| compound | symmetry | case | method | remark | result | experiment |
|---|---|---|---|---|---|---|
| AgAlCo | P3m1, no. 156 | +2.4% biaxial strain in the (0001) plane | CHGNet 0.3.0 (machine-learned potential) | - | atomic volume 15.0 Å³/atom | - |
| orthorhombic O4PV | Cmcm, no. 63 | -3.6% uniaxial strain along [100] | GGA-PBEsol | not the ground state | max. atomic spin moment m_s 1.504 Bohr magnetons | O4PV (Cmcm): ordered moment = 0.8 μB (for V, at 2 K, by neutron diffraction, on a powder) |
| Au2In | P63/mmc, no. 194 | - | GGA-PBE | - | ΔE_f -0.10 eV per atom | - |
| GeSi5 | I-4m2, no. 119 | - | DFT-LDA | - | atomic volume 19.9 Å³/atom | - |
| AsLaMn | Amm2, no. 38 | - | GGA-PBE | - | max. atomic spin moment m_s 3.330 Bohr magnetons | - |
| BeP2Sc2Te | P-6m2, no. 187 | - | r²SCAN | doubtful: the cell is unstable against strain in DFT | elastic constant C11 92.94 GPa; elastic constant C12 40.74 GPa; elastic constant C13 46.15 GPa; elastic constant C33 140.2 GPa; elastic constant C44 -10.64 GPa | - |
| trigonal Te | P3121 | +1.5% biaxial strain in the (10-10) plane | SevenNet-0+D3(BJ) (machine-learned potential) | doubtful | energy difference ΔE with respect to the unstrained lattice 0.664 meV atom⁻¹; ⟨σ_∥⟩ (tension positive) 0.254 GPa | - |
| S2V | - | sheet, -3% uniaxial strain in its plane, at right angles to a shortest lattice vector | GGA-PBEsol | - | calculated electronic band gap 0.00 eV | - |